With PET-MAD-S 1.6 (machine-learned potential), we obtain for trigonal CdZnS2 (space group P3m1) an energy relative to the P63mc structure of -0.52 meV/atom.
Calculations on Ba2GaVO6 (space group Fm-3m) with PET-MAD-S 1.6 (machine-learned potential) yield a bulk modulus of 170 GPa.
With HISS, we obtain for Ga3AlN4 (space group R3m) a volume of 11 Å³ per atom.
When Cu (Fm-3m) is measured, the shear modulus is 48.3 GPa (293 K, 99.9% purity). When Cu (fcc, Fm-3m) is measured, the Young's modulus is 124 GPa. With PET-OMAD-S (machine-learned potential), we obtain for hcp Cu (space group P63/mmc) a shear modulus (Hill average) of 53.01 GPa, a Young's modulus (Hill average) of 142.4 GPa, an elastic constant C11 of 226.8 GPa, an elastic constant C12 of 132.7 GPa, an elastic constant C13 of 93.06 GPa and an elastic constant C33 of 267.1 GPa.
With DFT-r2SCAN, we obtain for Sn4SSeTe2 (space group R3m) (at 3 GPa) a lattice constant a of 4.276 Å, a lattice constant c of 41.50 Å, a density of 6.378 g/cm³, a mean distance to the nearest neighbour of 2.986 Å and a mean distance from the Sn site to its 6 nearest neighbours of 3.017 Å.
Calculations on trigonal MgCd2P2 (space group P-3m1) with sX-LDA yield a calculated band gap of 0.5 eV.
Calculations on tetragonal MgMnNi4Au2N2 (space group I4/mmm) ((100) biaxial strain, ε = -3%) with HSE03 (remark: not the ground state) yield a density of states within about 0.2 eV of the Fermi level of 0.155 states/eV per atom, a spin polarisation near the Fermi level of -18.14 % and a largest spin moment on one atom of 3.397 μB.
With AM05, we obtain for W6IrAl (space group Pm-3) a density of states within about 0.2 eV of the Fermi level of 0.834 states/eV per atom.
Calculations on MgNb2B6 (space group P6/mmm) with HSEsol yield a volume of 9 Å³ per atom.
Measurements on AgInSe2 (I-42d) find a volume of 27.27 Å³/atom (diffraction). With DFT-HSE06, we obtain for CuAu-ordered AgInSe2 a volume of 28 Å³ per atom.
With LAK, we obtain for orthorhombic Co2N (space group Pnnm) ([010]–[100] shear strain: +5.4%) a calculated band gap of 0.0 eV.
With DFT-PBEsol, we obtain for tetragonal SrMg2Y (space group P4/mmm) an elastic constant C13 of 23.73 GPa, an elastic constant C33 of 41.42 GPa, an elastic constant C44 of 25.38 GPa, a Drude plasma energy (mean over directions) of 3.028 eV, a Drude plasma energy (in the basal plane) of 3.361 eV and a Drude plasma energy (along c) of 2.218 eV.
Calculations on CuPt-ordered Ga2PAs (space group R3m) (-0.5% biaxial strain in the (0001) plane) with DFT-PBEsol yield an energy relative to the unstrained cell of 0.770 meV/atom and a mean in-plane stress, positive in tension of -0.907 GPa.
Calculations on tetragonal ScTi2PdN (space group I4/mcm) with DFT-PBEsol yield an energy of formation of -1.2 eV per atom.
With SCAN+rVV10, we obtain for rhombohedral Pd5Ge (space group R32) (lattice fixed to that of Pd5Sn) a calculated band gap of 0.0 eV.
Calculations on tetragonal Pt3P2 (space group P-4m2) with HSEsol yield a density of states within about 0.2 eV of the Fermi level of 0.431 states/eV per atom.
With PET-OMat-S (machine-learned potential), we obtain for tetragonal CaAgAl6 (space group P4/mmm) a lowest optical phonon at the zone centre (negative if imaginary) of 71.80 cm⁻¹.
With DFT-PBEsol, we obtain for cubic SrCa3Ag (space group Pm-3m) a shear modulus (Hill average) of 10.85 GPa, a Young's modulus (Hill average) of 27.93 GPa, an elastic constant C11 of 43.30 GPa, an elastic constant C12 of 11.11 GPa, an elastic constant C44 of 8.29 GPa and a Drude plasma energy (mean over directions) of 2.986 eV.
With MACE-MPA-0 (machine-learned potential), we obtain for tetragonal Ta2W3IrAl2 (space group P4mm) an energy of formation of -0.2 eV per atom.
Calculations on tetragonal Pd2PtSn (space group P4/mmm) with LAK yield a density of states within about 0.2 eV of the Fermi level of 0.268 states/eV per atom and a mean Fermi velocity of 2.579 10⁵ m/s.
Calculations on tetragonal Ga2BP3 (space group I-4m2) with TASK yield a hole mass (harmonic mean over directions) of 0.239 m_e.
Calculations on orthorhombic YSc2InN4 (space group Pmmm) with DFT-r2SCAN (remark: doubtful) yield a hole mass (harmonic mean over directions) of 0.588 m_e.
With DFT-HSE06, we obtain for hexagonal MoAs2 (space group P-6m2) an energy of formation of -0.2 eV per atom.
With DFT-PBEsol, we obtain for tetragonal NbPdGa (space group I4mm) a calculated band gap of 0.0 eV.
With DFT-HSE06, we obtain for tetragonal NbMoRhAl (space group P4mm) a density of states within about 0.2 eV of the Fermi level of 0.721 states/eV per atom and a mean Fermi velocity of 3.379 10⁵ m/s.
With DFT-PBEsol, we obtain for BaSrCaFeS6 (space group F-43m) a net moment of 0.3 μB per atom.
With DFT-r2SCAN, we obtain for trigonal GdSc3In2N6 (space group P3m1) a net moment of 0.6 μB per atom.
With DFT-r2SCAN, we obtain for Fe4Ag5 (space group I4/mmm) (on the lattice of Fe4Pt5) a net moment of 1.2 μB per atom.
With PET-OMAD-S (machine-learned potential), we obtain for tetragonal Ta3In (space group P4/mmm) an elastic constant C44 of 97.04 GPa, a Poisson's ratio (Hill average) of 0.305, a longitudinal speed of sound in a polycrystal of 4.147 km/s, a transverse speed of sound in a polycrystal of 2.195 km/s and an elastic Debye temperature of 276.7 K.
Calculations on Na2Bi2O2SSe (space group P4mm) (+0.75% uniaxial strain along [001]) with DFT-PBEsol yield a mean electronic relative permittivity of 8.299 and a long-wavelength refractive index (mean over directions) of 2.881.
Calculations on tetragonal MgHgSe2 (space group I-42d) (under uniaxial strain of -1% in the [001] direction) with PET-OMat-S (machine-learned potential) yield a volume of 29 Å³ per atom.
With optB86b-vdW, we obtain for monoclinic HfMo2O8 (space group C2/c) ((001) biaxial strain, ε = -2%) a calculated band gap of 3.0 eV.